PET-MAD-S 1.6 (machine-learned potential) predicts that Mo2ZrN3 (molybdenum zirconium nitride) [P63/mmc] (remark: without LO-TO splitting) has a highest zone-center phonon of 639 cm-1. DFT-PBE predicts that Nb4Pd3P8 (niobium palladium phosphide) [P-4m2] (at 6 GPa) has a volume of 14.9 Å³/atom. DFT-PBE predicts that the Mo-Pt compound MoPt2 [Immm] (+2.4% biaxial strain in the (001) plane, other dimensions held) has a density of states within about 0.2 eV of the Fermi level of 0.700 states/eV per atom, a mean Fermi velocity of 4.744 10⁵ m/s, an energy relative to the unstrained cell of 33.04 meV/atom and a mean in-plane stress, positive in tension of 13.55 GPa. DFT-PBE gives Ba2SrTi3O9 (barium strontium titanium oxide) [Cm] (+0.5% biaxial strain in the (001) plane) a volume of 13.1 Å³/atom. SevenNet-l3i5 (machine-learned potential) gives the Sm-Pd-Ga compound SmPd2Ga2 [I4/mmm] (+2% biaxial strain in the (110) plane) (remark: doubtful: it relaxed to a cell whose proportions differ from the given one's by over 8%) an energy relative to the unstrained cell of 4.598 meV/atom and a mean in-plane stress, positive in tension of 1.990 GPa. Experiment gives Al0.2Ga0.8N (alloy, wurtzite, P63mc) a band gap of 3.88 eV (film, 295 K, optical transmission). DFT-PBEsol gives Ga4AlN5 [I-4m2] (+1.5% biaxial strain in the (100) plane) a calculated smallest direct gap of 1.647 eV. AM05 predicts that ordered Cd0.5Zn0.5S [R3m] (-1% biaxial strain in the (10-10) plane) has a calculated band gap of 1.31 eV. r2SCAN0 gives HfZrTi2O8 (hafnium zirconium titanium oxide) [P2] a calculated band gap of 5.50 eV. DFT-PBEsol gives W4HfSi7 (tungsten hafnium silicide) [Amm2] (at 4 GPa) a volume of 14.0 Å³/atom. DFT-PBE gives niningerite (MgS) (+1.8% shear strain between [001] and [110]) a mean distance to the nearest neighbour of 2.615 Å, a shortest distance from Mg to its first shell of neighbours of 2.615 Å and a longest distance from Mg to its first shell of neighbours of 2.615 Å. DFT-PBE gives L12 TaCo3 a density of states within about 0.2 eV of the Fermi level of 0.975 states/eV per atom, a mean Fermi velocity of 2.529 10⁵ m/s, a shear modulus (Hill average) of 141.1 GPa, a Young's modulus (Hill average) of 355.7 GPa, an elastic constant C11 of 381.8 GPa and an elastic constant C12 of 180.8 GPa. DFT (r2SCAN) gives In2AlP2Sb [I-4m2] (-0.75% biaxial strain in the (001) plane) (remark: without LO-TO splitting) a highest zone-center phonon of 384 cm-1. GFN1-xTB (tight binding) predicts that AlB3N2P2 [P3m1] (+2.4% biaxial strain in the (0001) plane) has a density of states within about 0.2 eV of the Fermi level of 0.183 states/eV per atom, an energy relative to the unstrained cell of 22.02 meV/atom and a mean in-plane stress, positive in tension of 12.43 GPa. Experiment gives PbHfO3 (Pbam) a volume of 14.12 Å³/atom (diffraction). DFT (LDA) predicts that cubic PbHfO3 has a volume of 13.6 Å³/atom. When GaN (zincblende, F-43m) at ambient pressure is measured, the band gap is 3.3 eV (0 K). mBJ predicts that zinc-blende GaN (at 3 GPa) has a calculated smallest direct gap of 2.811 eV. DFT-PBEsol predicts that CaCdHg6S8 (calcium cadmium mercury sulfide) [P-42m] (at 4 GPa) has a volume of 24.2 Å³/atom. DFT (r2SCAN) gives AlB2-type ThAl2 (+1.2% uniaxial strain along [0001]) a density of states within about 0.2 eV of the Fermi level of 0.197 states/eV per atom, a mean Fermi velocity of 4.534 10⁵ m/s, an energy relative to the unstrained cell of 0.952 meV/atom and a uniaxial stress, positive in tension of 1.064 GPa. DFT-PBEsol gives zinc-blende CuF (remark: doubtful) a density of states within about 0.2 eV of the Fermi level of 0.700 states/eV per atom. DFT (LDA) gives a 2D slab of Li4OI2 an ionization potential of 6.39 eV. PET-OMat-S (machine-learned potential) gives Ta2Si3C5 [R3m] a lowest optical phonon at the zone centre (negative if imaginary) of 68.80 cm⁻¹. DFT (r2SCAN) gives ordered Zr0.2Ti0.8N [Immm] (+1% biaxial strain in the (001) plane) a density of states within about 0.2 eV of the Fermi level of 0.426 states/eV per atom, an energy relative to the unstrained cell of 3.323 meV/atom and a mean in-plane stress, positive in tension of 5.565 GPa. vdW-DF2 predicts that Ag2Sb2S3Te3 [Cm] has a calculated band gap of 0.00 eV. DFT (r2SCAN) gives CrTiZrN3 (chromium titanium zirconium nitride) [P3m1] (remark: doubtful: it includes the strain energy of another functional's geometry) a formation energy of -1.53 eV/atom. DFT (r2SCAN) predicts that KYHf2O6 [Amm2] has a lattice constant a of 8.183 Å, a lattice constant b of 5.706 Å, a lattice constant c of 5.841 Å, a density of 7.074 g/cm³ and a mean distance to the nearest neighbour of 2.131 Å. DFT-PBEsol gives ordered Si0.25Ge0.75O2 [C2] (+2% uniaxial strain along [100]) a calculated smallest direct gap of 3.728 eV. r2SCAN+rVV10 predicts that a 2D slab of MgTiO3 (magnesium titanium oxide) has an electron affinity of 1.45 eV. TPSS gives ordered TaSi0.5Ge0.5 [Pmmm] (remark: doubtful: it includes the strain energy of another functional's geometry) a formation energy of -0.19 eV/atom. DFT-PBE predicts that ordered Si0.5Ge0.5 [Cm] (+1.5% shear strain between [010] and [001]) (remark: doubtful) has an electron effective mass of 0.27 m_e. DFT-PBEsol predicts that Mn3Co3GaGe (manganese cobalt gallium germanide) [P4mm] (-1% uniaxial strain along [001]) has a volume of 11.4 Å³/atom. DFT-PBEsol gives PbGe3 [Cm] (on the lattice of SnGe3) a density of states within about 0.4 eV of the Fermi level of 0.143 states/eV per atom. Experiment gives BTaO4 (I41/amd) a volume of 8.82 Å³/atom (diffraction). SevenNet-l3i5 (machine-learned potential) gives BTaO4 [I41/amd] a volume of 9.1 Å³/atom. DFT-PBEsol gives MgCu3S2Se2 [P3m1] a lowest optical phonon at the zone centre (negative if imaginary) of 37.18 cm⁻¹.